DFT results

CHGNet 0.3.0+D3(BJ) (machine-learned potential) gives Cd₃Zn₂Se₃STe (Cm, #8) (uniaxially strained by +1% along [010]) a lowest ω_opt(Γ) (< 0 if imaginary) of 24.65 cm⁻¹.

DFT-PBEsol predicts that BiSeO (I4/mmm) has a lowest ω_opt(Γ) (< 0 if imaginary) of 52.62 cm⁻¹.

CHGNet 0.3.0 (machine-learned potential) predicts that Ni3Sn (I4/mmm) has a mean atomic volume of 13 Å^3/atom. In experiments on Ni3Sn (Fm-3m), the volume is 13.37 Å³/atom (diffraction).

rMS-RPBEl gives MgIr₂In (P4/mmm, #123) a ΔEf of -0.2 eV/atom.